Calculated properties

PBE predicts that orthorhombic AuHgPb8 [No. 21] has a mean atomic volume of 31.1 A^3/atom.

r2SCAN gives tetragonal InBiO2 [No. 99] an enthalpy of formation of -1.17 eV per atom.

PBEsol gives tetragonal Cd3F2Br4 [No. 139] an effective mass of electrons of 0.26 m_0.

PET-OMat-S (machine-learned potential) predicts that NbW [Pm-3m] has a vL (polycrystal) of 4.738 km s⁻¹, a shear sound speed (polycrystalline) of 2.044 km s⁻¹ and a Debye temperature from elastic wave velocities of 266.7 K.

PBEsol gives half-Heusler TaFeSb a lattice parameter a of 5.888 Å, a crystallographic density Dx of 11.67 g/cc, a mean NN distance of 2.550 Å, a d_min(Ta–first shell) of 2.550 Å and a longest Ta–X distance (X = first-shell neighbor) of 2.550 Å. In the lab, it shows a = 5.938 Å (cubic half-Heusler, ceramic, powder XRD).

PBE gives cubic NaAgO [No. 216] (+2% biaxial strain in the (001) plane) (remark: without LO-TO splitting) a highest optical phonon frequency at Γ of 223 1/cm.

SevenNet-0 (machine-learned potential) gives trigonal PbSi5C4Ge2 [No. 156] a mean atomic volume of 15.2 A^3/atom.

PBEsol predicts that alpha-Mn3O4 (-1% biaxial strain in the (100) plane) (remark: not the ground state) has a mean atomic volume of 10.9 A^3/atom. When unstrained Mn3O4 (I41/amd) is measured, the volume is 11.25 Å³/atom (295 K, diffraction).

PBEsol predicts that tetragonal Sr2TiRuO6 [No. 123] (on the lattice of Ba2TiRuO6) has a magnetic moment of 0.01 μB per atom.

SevenNet-0 (machine-learned potential) gives rhombohedral Si4C3 [No. 166] an enthalpy of formation of 0.30 eV per atom.

PBEsol predicts that triclinic H2TeO3 [No. 1] (at 5 GPa) (remark: doubtful) has a directionally averaged hole effective mass (harmonic mean) of 1.807 m_0.

SCAN predicts that simple cubic As has a mean atomic volume of 19.6 A^3/atom. In the lab, As (R-3m) shows a volume of 21.30 Å³/atom (4 K, diffraction).

PBE+U predicts that monoclinic FeTlOF3 [No. 4] has an enthalpy of formation of -2.03 eV per atom.

PBEsol predicts that orthorhombic HfZrN2 [No. 59] has an electronic DOS in a window of about ±0.4 eV centered on the Fermi energy of 0.253 states/eV per atom and an energy relative to the P-6m2 ordering of -1.278 meV atom⁻¹.

PBE predicts that rhombohedral Cu3SbSe4 [No. 160] has a lattice parameter a of 3.983 Å, a length of lattice vector c of 40.99 Å, a crystallographic density Dx of 5.558 g/cc, a mean NN distance of 2.438 Å, a d_min(Se–first shell) of 2.363 Å and a longest Se–X distance (X = first-shell neighbor) of 2.454 Å. Experimentally, Cu3SbSe4 (sphalerite) has a density of 6 g/cm³ (experimental).

r2SCAN predicts that TaW2N3 [P-62c] (+2.4% biaxial strain in the (0001) plane, other dimensions held) has an electronic DOS in a window of about ±0.4 eV centered on the Fermi energy of 0.486 states/eV per atom.